First-principles data

Formula & Space group & System & Functional & Remark & Result & experiment \\
\hline
MnVSi2 & F-43m & - & PBEsol & - & volume 11.8 Å³/atom & - \\
GeO2 & C2/c & - & r²SCAN+D3(BJ)-ATM & - & mean electronic relative permittivity 2.969; long-wavelength refractive index (mean over directions) 1.723 & GeO2 (P42/mnm): electronic permittivity 4.4 (along c); GeO2 (amorphous): refractive index 1.607 (at 589 nm) \\
CdMgSi2P4 & I-4 & biaxial ε_∥ = -2.4%, (001) plane & PBEsol & without LO-TO splitting & top optical phonon 485 cm-1 & - \\
ZrPt2S3Se3 & P3m1 & at 2 GPa & rVV10 & without LO-TO splitting & top optical phonon 312 cm-1 & - \\
AgIr5 & P4/mmm & - & PBEsol & - & volume 14.5 Å³/atom & - \\
ZrSnHf2Se8 & P3m1 & - & HISS & - & calculated smallest direct gap 1.955 eV & - \\
HfCuAgSe3 & Cmcm & - & PET-OMat-S (machine-learned potential) & - & volume 21.2 Å³/atom & - \\
InAlHf2Sc4C2 & I4/mmm & - & r²SCAN & - & volume 18.2 Å³/atom & - \\